With GFN1-xTB (tight binding), we obtain for α-Sn [Fd-3m] an average volume per atom of 34.4 A^3/atom. Measurements on Sn (Fd-3m) find a volume of 34.19 Å³/atom (diffraction).
Calculations on WMoSi4 [Cmmm] (-3% biaxial strain in the (100) plane) with DFT (LDA) yield an average volume per atom of 12.5 A^3/atom.
With rev-vdW-DF2, we obtain for GeBi2Sb2Te7 [P-3m1] (+1% biaxial strain in the (0001) plane) an average volume per atom of 33.0 A^3/atom.
Calculations on scandium aluminate (ScAlO3) [I4/mcm] with MACE-MPA-0 (machine-learned potential) yield an average volume per atom of 9.6 A^3/atom. Experiment gives ScAlO3 (Pnma) a volume of 9.30 Å³/atom (293 K, diffraction).
Calculations on CaMg2Sb2 [P-3m1] ((0001) in-plane biaxial strain of -0.75%) with DFT (LDA) yield an average volume per atom of 26.8 A^3/atom. As measured, unstrained CaMg2Sb2 (P-3m1) has a volume of 28.51 Å³/atom (diffraction).
Calculations on Co4NbTi [F-43m] with DFT (LDA) yield an average volume per atom of 11.6 A^3/atom.
With DFT-r2SCAN, we obtain for CdMnTe2 [P-3m1] (remark: not the ground state) an average volume per atom of 26.8 A^3/atom.
With DFT (LDA), we obtain for Al3CoNi2 [P4/mmm] ((001) in-plane biaxial strain of +1%) an average volume per atom of 11.4 A^3/atom.
Calculations on Heusler AuCuZn2 [Fm-3m] with PBE+D3 yield an average volume per atom of 14.3 A^3/atom. Experiment gives AuCuZn2 (Fm-3m) a volume of 14.38 Å³/atom (diffraction).
Calculations on As2STe2 [C2/m] ((100) in-plane biaxial strain of -1.2%) with DFT (LDA) yield an average volume per atom of 24.2 A^3/atom.
With PET-OMat-S (machine-learned potential), we obtain for Cs3TaO8 [I-42m] an average volume per atom of 20.0 A^3/atom.
Calculations on Al2GaIn2Sb5 [C2] with DFT-PBEsol yield an average volume per atom of 30.9 A^3/atom.
Calculations on In6LaLi [P4/mmm] with MACE-MPA-0 (machine-learned potential) yield an average volume per atom of 25.5 A^3/atom.
With DFT (LDA), we obtain for Zn3GeO4 [R3m] an average volume per atom of 11.9 A^3/atom.
Calculations on anti-CdI2-type dititanium oxide [P-3m1] (at a pressure of 2 GPa) with DFT-PBE yield an average volume per atom of 12.2 A^3/atom.
Calculations on cobalt(II,III) oxide (Co3O4) [Fd-3m] ((001) in-plane biaxial strain of +1.5%) with CHGNet 0.3.0 (machine-learned potential) yield an average volume per atom of 9.7 A^3/atom. Experiment gives unstrained Co3O4 (Fd-3m) a volume of 9.37 Å³/atom (diffraction).